{"formula": "monoclinic IrMnTe4", "sg": "P2/m", "xc": "N12", "remark": "doubtful: it includes the strain energy of another functional's geometry", "E_form [eV per atom]": -0.17}
{"formula": "tetragonal LiSr2CuO4", "sg": "P4/mmm", "case": "fixed LiSr2AgO4 cell", "xc": "r²SCAN", "average nearest-neighbor distance [Å]": 2.109, "average Cu-site bond length (4 nearest neighbors) [Å]": 1.888}
{"formula": "rhombohedral GaN", "sg": "R3m", "xc": "r²SCAN+D3(BJ)", "mean atomic volume [Å³ per atom]": 11.3, "measured": "GaN (P63mc): volume = 11.52 Å³/atom (diffraction)"}
{"formula": "BaMgPdCd", "sg": "Cm", "xc": "HSE", "mean atomic volume [Å³ per atom]": 28.9}